{"compound": "3R-MoSe2", "space_group": "R3m", "system": "-0.75% biaxial strain in the (0001) plane", "method": "GFN1-xTB (tight binding)", "remark": "doubtful: it relaxed to a cell whose proportions differ from the given one's by over 8%", "lowest optical phonon at the zone centre (negative if imaginary) [cm⁻¹]": 132.8}
{"compound": "Ti₂SiGe", "space_group": "Pmmm", "method": "LAK", "volume [Å³/atom]": 16}
{"compound": "GeSi₇", "space_group": "P4̄3m", "system": "uniaxial strain ∥ [111]: -2%", "method": "GGA-PBE", "volume [Å³/atom]": 21}
{"compound": "barium zirconium titanium oxide Ba₂ZrTiO₆", "space_group": "P4/mmm", "method": "PET-OMAD-S (machine-learned potential)", "volume [Å³/atom]": 14}
{"compound": "IrCuAl6", "space_group": "P-6m2", "system": "at 1.5 GPa", "method": "PET-OMat-S (machine-learned potential)", "volume [Å³/atom]": 15}
{"compound": "magnesium mercury selenide MgHgSe₂", "space_group": "P3m1", "system": "uniaxial strain ∥ [11̄00]: -2.25%", "method": "vdW-DF-cx", "energy relative to the unstrained cell [meV/atom]": 1.489, "uniaxial stress, positive in tension [GPa]": -0.692}
{"compound": "2H-CuInO2", "space_group": "P63/mmc", "system": "-3.6% biaxial strain in the (0001) plane", "method": "r2SCAN+rVV10", "remark": "without LO-TO splitting", "top optical phonon [cm-1]": 743, "expt.": "unstrained CuInO2 (3-layer polytype, R-3m): highest zone-centre phonon = 678 cm⁻¹ (powder, Raman)"}
{"compound": "GaPSe₄", "space_group": "I4̄", "system": "-3.6% (001) biaxial strain", "method": "HSE06@PBE", "calculated smallest direct gap [eV]": 2.794}
{"compound": "rock salt rubidium fluoride", "method": "GGA-PBEsol", "volume [Å³/atom]": 22, "expt.": "volume = 22.43 Å³/atom (diffraction)"}
{"compound": "ZrPtS2Se2", "system": "sheet, +1.5% uniaxial strain along a shortest lattice vector", "method": "r²SCAN", "remark": "doubtful", "ionization energy [eV]": 6.1}
{"compound": "filled skutterudite Fe₄LaSb₁₂", "method": "GGA-PBE", "energy of formation [eV/atom]": -0.2}
{"compound": "AlFe₂O₄ spinel", "system": "+2.4% shear, axes [001] and [110]", "method": "GGA-PBEsol", "calculated band gap [eV]": 0.0}
{"compound": "rutile stannic oxide", "space_group": "P4₂/mnm", "system": "at 8 gigapascals", "method": "r²SCAN", "hole mass (harmonic mean over directions) [m_e]": 1.391}
{"compound": "Zr₃Si₃N₈", "space_group": "C2", "method": "PET-OMAD-S+D3(BJ) (machine-learned potential)", "lowest optical phonon at the zone centre (negative if imaginary) [cm⁻¹]": 114.8}
{"compound": "CoFe2Ni", "space_group": "P3m1", "system": "on the lattice of CoPd2Ni", "method": "GGA-PBEsol", "mean distance to the nearest neighbour [Å]": 2.562, "mean distance from the Fe site to its 12 nearest neighbours [Å]": 2.638}
{"compound": "strontium platinum oxide SrPt₃O₆", "space_group": "Cmmm", "method": "MACE-MPA-0 (machine-learned potential)", "volume [Å³/atom]": 13}
{"compound": "Ge₃Si", "space_group": "P3m1", "system": "+5.4% shear, axes [11̄00] and [0001]", "method": "Tersoff (force field)", "remark": "without LO-TO splitting", "top optical phonon [cm-1]": 438}
{"compound": "pyrochlore indium disilicate", "method": "GGA-PBE", "mean electron mass [m_e]": 0.26}
{"compound": "intermetallic CoFe", "space_group": "Imma", "method": "GGA-PBE", "energy of formation [eV/atom]": 0.1}
{"compound": "Zr₄S₄Te₃Se", "system": "two-dimensional (2D) nanosheet", "method": "DFT-LDA", "work function [eV]": 5.1}
{"compound": "sodium hexafluoroarsenate", "space_group": "Fm3̄m", "method": "rev-vdW-DF2", "volume [Å³/atom]": 17}
{"compound": "intermetallic LiAg₃", "space_group": "P6₃/mmc", "system": "+1% (0001) biaxial strain", "method": "GGA-PBE", "density of states at the Fermi level [states/eV per atom]": 0.308, "energy relative to the unstrained cell [meV/atom]": 1.689, "mean in-plane stress, positive in tension [GPa]": 1.380}
{"compound": "MnFe2", "space_group": "P-3m1", "method": "GGA-PBEsol", "net moment [μB/atom]": 1.7}
{"compound": "tantalum niobium chromium nitride TaNbCrN₃", "space_group": "Imm2", "method": "SevenNet-0 (machine-learned potential)", "volume [Å³/atom]": 10}